Simulation summary

Compound	Space group	System	Functional	Remark	Result	experiment
As2SSe2	R-3m	-1.5% biaxial strain in the (0001) plane	rVV10	-	calculated band gap 0.40 eV	unstrained As2SSe2 (amorphous): optical gap = 1.94 eV
Ca2HgP2	I4/mmm	-	PBEsol+D3	without LO-TO splitting	top optical phonon 354 cm⁻¹	-
BeAl2SiN4	I-42m	-	DFT (PBEsol)	-	energy of formation -1.36 eV per atom	-
SrSeO4	I4_1/a	biaxial ε∥ = -1.5%, (001) plane	r2SCAN meta-GGA	-	strain normal to the (001) plane 1.395 %	-
Sr2Ta2O7	Cmcm	at 10 GPa	DFT (PBEsol)	without LO-TO splitting	top optical phonon 927 cm⁻¹	-
YSF	Pnma	biaxial ε∥ = -3%, (001) plane	M08-SO	-	calculated band gap 6.20 eV	-
Al3PAs2	P3m1	+2% [1-100] uniaxial strain	SCAN	-	calculated band gap 1.61 eV	-
RuNiGaSi	Pmmm	-	PET-OMat-S (machine-learned potential)	-	energy of formation -0.35 eV per atom	-
LaLu2In	P4/mmm	-	DFT-LDA	-	density of states within about 0.2 eV of the Fermi level 0.892 states/eV per atom; mean Fermi velocity 3.189 10⁵ m/s	-
HfNb2S6	P-31m	-	r2SCAN+D3(BJ)	-	energy of formation -1.42 eV per atom	-
BaSn2O3	C2/c	-	r2SCAN meta-GGA	-	hole mass (harmonic mean over directions) 0.731 m_e	-
3R-LaCuO2	-	-	HSE06 hybrid DFT	-	volume 18.1 Å³ per atom	volume = 18.10 Å³/atom (diffraction)
ordered SnCd2Se0.5Te2.5	P3m1	cell parameters taken from Sn2Ge4SeTe5	r2SCAN meta-GGA	without LO-TO splitting	top optical phonon 141 cm⁻¹	-
Zr3C	Immm	-	SCAN+rVV10	-	density of states within about 0.2 eV of the Fermi level 0.827 states/eV per atom; mean Fermi velocity 2.949 10⁵ m/s	-
AuGaS2	R-3m	-	SG4	-	lowest optical phonon at the zone centre (negative if imaginary) 66.39 cm⁻¹	-
β-Ga2O3	-	biaxial ε∥ = +2%, (001) plane	B3PW91	-	calculated band gap 4.10 eV	unstrained Ga2O3 (C2/m): band gap = 4.8 eV (approximate)
Zn2Ni3In	R-3m	-	mBEEF	doubtful: it includes the strain energy of another functional's geometry	energy of formation 0.06 eV per atom	-
SrPdSi3	I4mm	-	r2SCAN+SOC	-	density of states within about 0.2 eV of the Fermi level 0.316 states/eV per atom	-
WTi5C3N3	P4mm	cell parameters taken from HfTi5C3N3	DFT-LDA	-	density of states within about 0.4 eV of the Fermi level 0.333 states/eV per atom	-
Ru5NiAl6	P4/mmm	-	r2SCAN meta-GGA	-	resistivity at 300 K 10.6 μΩ cm	-
KLuS2	R-3m	cell parameters taken from KInS2	DFT (PBEsol)	-	calculated smallest direct gap 2.886 eV	-
cubic perovskite CsVF3	-	-	HISS	-	volume 15.6 Å³ per atom	-
Li2SnO3	Cmmm	-1.2% [100] uniaxial strain	r2SCAN meta-GGA	-	lowest optical phonon at the zone centre (negative if imaginary) 230.5 cm⁻¹	-
1T-HfSe2	-	P = 1 GPa	GW (G₀W₀@r2SCAN)	-	calculated smallest direct gap 2.323 eV	HfSe2 (1T, P-3m1) at ambient pressure: smallest direct gap = 2.02 eV (reflectivity)
MgIn2Se4	I-42m	-	DFT (PBEsol)	-	energy of formation -0.71 eV per atom	-
Mg6HgO7	Immm	-	DFT (PBEsol)	-	lowest optical phonon at the zone centre (negative if imaginary) -98.03 cm⁻¹; mean electronic relative permittivity 4.214; long-wavelength refractive index (mean over directions) 2.053	-
ordered Ba0.5Sr0.5Zn	P4/mmm	-	DFT (PBEsol)	-	resistivity at 300 K 27.1 μΩ cm	-
Cs2SrZn2Se2S2	C2/m	-	PET-OMAD-S+D3(BJ) (machine-learned potential)	-	transverse speed of sound in a polycrystal 2.005 km/s; elastic Debye temperature 221.3 K	-
Ce3Ni2O6	I4/mmm	-	TM	doubtful	net moment 0.09 μB per atom	-
MoNbNi	Ima2	-	r2SCAN meta-GGA	-	volume 14.7 Å³ per atom	-
BiTaO4	Cm	-	DFT (PBEsol)	-	volume 15.1 Å³ per atom	BiTaO4 (Pnna): volume = 13.72 Å³/atom (diffraction)
ordered Mg0.5Zn0.5S	I-42d	-	r2SCAN+D3(BJ)	-	volume 20.8 Å³ per atom	-